First-principles data

crystal & symmetry & system & expt. & functional & remark & highest zone-center phonon [cm-1] \\
\hline
tetragonal ordered Ni$_{2}$CuIn$_{0.5}$Ga$_{0.5}$ & I4/mmm & - & - & PET-OMat-S (machine-learned potential) & without LO-TO splitting & 286 \\
PdTe & Fm-3m & +1.5% biaxial strain in the (001) plane, other dimensions held & - & DFT (r2SCAN) & without LO-TO splitting & 138 \\
trigonal ordered CdPbSe$_{1.5}$Te$_{0.5}$ & P3m1 & - & - & PET-MAD-S 1.6 (machine-learned potential) & without LO-TO splitting & 176 \\
cubic Pb$_{3}$GeO$_{5}$ & P-43m & - & - & AM05 & without LO-TO splitting & 697 \\
cubic AuMgSb & F-43m & -2% isotropic strain within the (001) plane & - & DFT (PBEsol) & without LO-TO splitting & 212 \\
orthorhombic Al$_{2}$ZrN & Cmmm & - & - & DFT (PBEsol) & without LO-TO splitting & 531 \\
triclinic C$_{16}$H$_{22}$Br$_{6}$F$_{2}$P$_{2}$Sn & P-1 & - & - & rVV10 & without LO-TO splitting & 3125 \\
tetragonal Zn$_{3}$Pd$_{12}$Cr & P4/mmm & - & - & DFT (PBEsol) & without LO-TO splitting & 231 \\
MoPt7 & P-6m2 & - & - & SevenNet-l3i5 (machine-learned potential) & without LO-TO splitting & 174 \\
orthorhombic InCu$_{3}$CaS$_{4}$ & Ama2 & - & - & PET-OMat-S (machine-learned potential) & without LO-TO splitting & 349 \\
monoclinic Co$_{7}$Ti$_{2}$ & C2/m & - & - & MACE-MPA-0 (machine-learned potential) & without LO-TO splitting & 377 \\
cubic Mg$_{5}$La & F-43m & - & - & DFT (PBEsol) & without LO-TO splitting & 332 \\
DyCu₃B₂ & P6/mmm & - & - & PET-OMat-S (machine-learned potential) & without LO-TO splitting & 406 \\
monoclinic RuLaGeSi & P2$_{1}$/m & - & - & DFT (PBEsol) & without LO-TO splitting & 418 \\
tetragonal AlFe$_{2}$V & P4/mmm & - & - & hybrid DFT (HSE06) & without LO-TO splitting & 447 \\
tetragonal AuFe$_{4}$Nb$_{5}$ & P4/mmm & - & - & MACE-MPA-0 (machine-learned potential) & without LO-TO splitting & 220 \\
trigonal AlSiO$_{3}$ & P-31m & - & - & DFT (PBEsol) & without LO-TO splitting & 906 \\
SrRuCuZn & R3m & - & - & PET-OMat-S (machine-learned potential) & without LO-TO splitting & 235 \\
PtAuF4 & C2/m & - & - & SevenNet-0 (machine-learned potential) & without LO-TO splitting & 567 \\
orthorhombic ordered PtGe$_{1.5}$Si$_{0.5}$ & Aem2 & - & - & PET-OMat-S (machine-learned potential) & without LO-TO splitting & 319 \\
orthorhombic CuAgNiCo & Pmm2 & - & - & MACE-MPA-0 (machine-learned potential) & without LO-TO splitting & 244 \\
Li7Cu & Cmmm & - & - & DFT (PBEsol) & without LO-TO splitting & 357 \\
trigonal Ga$_{2}$In$_{4}$Se$_{5}$S & P3m1 & - & - & PET-MAD-S 1.6+D3(BJ) (machine-learned potential) & without LO-TO splitting & 289 \\
Ruddlesden-Popper strontium orthotitanate & - & +0.5% isotropic strain within the (001) plane & unstrained Sr2TiO4 (I4/mmm): highest zone-centre phonon 578 cm⁻¹ (powder, Raman) & DFT (PBEsol) & without LO-TO splitting & 561 \\